Q: What does PBEsol+SOC give for CoNb in Pmma, No. 51?
A: The density of states within about 0.2 eV of the Fermi level is 1.076 states/eV per atom.

Q: What does DFT-PBEsol give for AgCuF2S2Sr2 in P-4m2, No. 115 (remark: doubtful)?
A: The hole mass (harmonic mean over directions) is 0.832 m_e.

Q: What does DFT (LDA) give for Ba2Ga3Ge in Imm2?
A: The density of states within about 0.2 eV of the Fermi level is 0.542 states/eV per atom.

Q: What does rev-vdW-DF2 give for S4Se2TaW2 in P3m1, No. 156 (ε_biax = +2.25% in the (0001) plane)?
A: The volume is 20.5 Å³/atom.

Q: What does DFT-PBEsol give for Fe3Ga2Mn3 in Pmmm, No. 47?
A: The reflectance at 589 nm is 61.54 %, the refractive index at 589 nm is 2.951 and the refractive index at 193 nm is 1.518.

Q: What does DFT (r2SCAN) give for AsGa4In3P6 in R3m, No. 160 (ε_biax = +1% in the (0001) plane)?
A: The volume is 23.3 Å³/atom.

Q: What does MACE-MPA-0 (machine-learned potential) give for Sr2CaNbO6 in C2/m?
A: The formation energy is -2.85 eV/atom.

Q: What does DFT-PBEsol give for Sn3CdS4 in Pm-3m?
A: The density of states within about 0.2 eV of the Fermi level is 0.161 states/eV per atom, the shear modulus (Hill average) is 28.26 GPa, the Young's modulus (Hill average) is 74.00 GPa, the elastic constant C11 is 144.9 GPa, the elastic constant C12 is 24.57 GPa and the elastic constant C44 is 16.11 GPa.

Task: estimate the DFT (r2SCAN) result for cubic perovskite lead metastannate.
Answer: volume 13.6 Å³/atom
Measurements on PbSnO3 (Fd-3m) find a volume of 15.39 Å³/atom (diffraction).

Task: estimate the rVV10 result for C10H2F4O2Te in P-1, No. 2.
Answer: shear modulus (Hill average) 5.19 GPa, Young's modulus (Hill average) 14.03 GPa and Poisson's ratio (Hill average) 0.351

Task: estimate the DFT (r2SCAN) result for O2PdRh in R-3m, No. 166 (uniaxial ε_[0001] = -2.4%, ε⊥ = 0).
Answer: mean distance to the nearest neighbour 1.974 Å, shortest distance from Pd to its first shell of neighbours 1.961 Å and longest distance from Pd to its first shell of neighbours 1.961 Å

Task: estimate the HISS result for F6FeIn in R-3m, No. 166 (remark: not the ground state).
Answer: volume 10.9 Å³/atom

Q: What does DFT (r2SCAN) give for GaAl3SbAs3 in P3m1 (-1.2% biaxial strain in the (0001) plane)?
A: The energy relative to the unstrained cell is 3.607 meV/atom and the mean in-plane stress, positive in tension is -1.972 GPa.

Task: estimate the DFT (r2SCAN) result for CdCsMg3Sb3 in Pmm2, No. 25.
Answer: bulk modulus 24 GPa

Task: estimate the SevenNet-l3i5 (machine-learned potential) result for Pd3In in Pm-3m (+1.6% uniaxial strain along [111], other dimensions held).
Answer: energy relative to the unstrained cell 2.825 meV/atom and uniaxial stress, positive in tension 3.339 GPa

Task: estimate the SevenNet-0+D3(BJ) (machine-learned potential) result for C11H20N2S3 in P1, No. 1.
Answer: shear modulus (Hill average) 6.10 GPa, Young's modulus (Hill average) 16.05 GPa and Poisson's ratio (Hill average) 0.316